Zr2TiCo2Si3 in Cmc21, (001)-plane biaxial strain: +1%; r²SCAN; cell length a: 3.793 Å; length of lattice vector b: 10.03 Å; c-axis length: 12.61 Å; volumetric mass density: 5.988 g cm⁻³; mean nearest-neighbor separation: 2.427 Å; distance from silicon to the closest atom in its first coordination shell: 2.252 Å
Ti5WIr4 in P4/mmm; MACE-MPA-0 (machine-learned potential); C11: 190.8 GPa; C12: 210.0 GPa; C13: 174.4 GPa; C33: 316.1 GPa; C44: 75.42 GPa
TaRh in Pmma; GGA-PBEsol; cell volume per atom: 15.5 Å³ per atom
infinite-layer LaNiO2, +2.4% strain applied along the [001] axis; r²SCAN; cell volume per atom: 13.3 Å³ per atom
Sr2CaHf3O9 in Pm; DFT-LDA (remark: doubtful); harmonic mean of the directional hole effective masses: 2.696 m_e
RuCu3Al6 in P3m1; r²SCAN; volumetric mass density: 5.074 g cm⁻³; mean nearest-neighbor separation: 2.475 Å; cell length a: 4.124 Å; c-axis length: 10.08 Å; Ru-site bond length averaged over the 11 nearest neighbours: 2.601 Å
C10H12As2O4 in P-1; TASK; average electron effective mass: 1.83 m_e
As2S2Se in Immm; DFT-LDA; cell volume per atom: 21.3 Å³ per atom
Sr2Au2PAs in P-6m2, +2.4% strain applied along the [11-20] axis; GAM; E(ε) − E(0): 3.758 meV/atom; uniaxial tensile stress (negative in compression): 2.075 GPa
PdPt3In4 in Im-3m, +1.5% strain applied along the [110] axis; HSE; cell volume per atom: 17.6 Å³ per atom
PdSBr in C2/m; rev-vdW-DF2; E_form: -0.46 eV per atom
NiPd5Si3 in I-4m2, -1% strain applied along the [100] axis; HSE; cell volume per atom: 14.7 Å³ per atom
Ba2ZnAsBi in P21/m, -1% biaxial strain in the (010) plane; HSE; d_max from Bi to its first coordination shell: 2.798 Å; out-of-plane strain normal to (010): 0.496 %
NaAu3HfTe4 in P-43m; TASK; computed band-gap energy: 1.23 eV
carbon dioxide in P42/mnm; r2SCAN+D3(BJ) (remark: without LO-TO splitting); highest Γ-point phonon frequency: 2371 1/cm; vs experiment: CO2 (alpha-CO2 (cubic), Pa-3): highest zone-centre phonon 2344 cm⁻¹ (film, 65 K, infrared transmission spectroscopy)
InYSe2 in Cccm; MACE-MPA-0 (machine-learned potential); cell volume per atom: 26.5 Å³ per atom
FeNi2Ga in P4/mmm, at 5 GPa; mTASK; density of states within about 0.2 eV of the Fermi energy: 0.350 states/eV per atom; mean carrier speed at the Fermi energy: 5.127 10⁵ m/s; spin polarization around the Fermi energy: -5.80 %; maximum site-projected spin moment: 3.017 Bohr magnetons
Ru2Hf2C3 in C2/m; PET-OMat-S (machine-learned potential); frequency of the lowest Γ-point optical mode (negative values denote imaginary frequencies): 126.7 1/cm
TlYbF3 in Pm-3m; GGA-PBEsol; cell volume per atom: 16.3 Å³ per atom
orthorhombic perovskite neodymium gallium oxide; PBE0; net magnetization: 0.60 μB per atom
Cd3Zn3SeTe5 in P2/m, at 3 GPa; HSE; density of states within about 0.4 eV of the Fermi energy: 0.229 states/eV per atom
C18H8N4O2 in C2/m, at 6 GPa; r2SCAN+D3(BJ); harmonic mean of the directional hole effective masses: 1.530 m_e
BaPd2O3 in Cmmm, on the lattice of BaCu2O3; GGA-PBEsol; density of states within about 0.2 eV of the Fermi energy: 0.781 states/eV per atom
CsTlSe in P4/nmm; DFT-LDA; cell volume per atom: 34.8 Å³ per atom
Ti3VCrN5 in R3m, (0001)-plane biaxial strain: -1%; GGA-PBEsol; out-of-plane strain normal to (0001): 0.827 %
D022 zirconium trialuminide in I4/mmm; r²SCAN; cell length a: 3.942 Å; c-axis length: 8.968 Å; volumetric mass density: 4.102 g cm⁻³; mean nearest-neighbor separation: 2.788 Å; vs experiment: ZrAl3 (tetragonal, I4/mmm): density 4.1 g/cm³
InGaAl4Bi2Sb4 in Cm; PET-OMAD-S (machine-learned potential); frequency of the lowest Γ-point optical mode (negative values denote imaginary frequencies): 29.88 1/cm
Ba2CaSe3 in P-3m1; r²SCAN; Debye temperature derived from elastic moduli: 240.4 K
Li2CaAsP in I4mm; PET-MAD-S 1.6 (machine-learned potential); incompressibility: 49 GPa
Na2AlH5 in P4/mmm; mBEEF; average electron effective mass: 0.45 m_e
α-perfluoromethane, (001)-plane biaxial strain: +0.5%; GW (G0W0@r2SCAN); computed minimum direct band gap: 14.67 eV
Mo3S4 in R-3, -0.75% strain applied along the [1-100] axis; r²SCAN; cell volume per atom: 19.2 Å³ per atom; vs experiment: unstrained Mo3S4 (R-3): volume 18.99 Å³/atom (diffraction)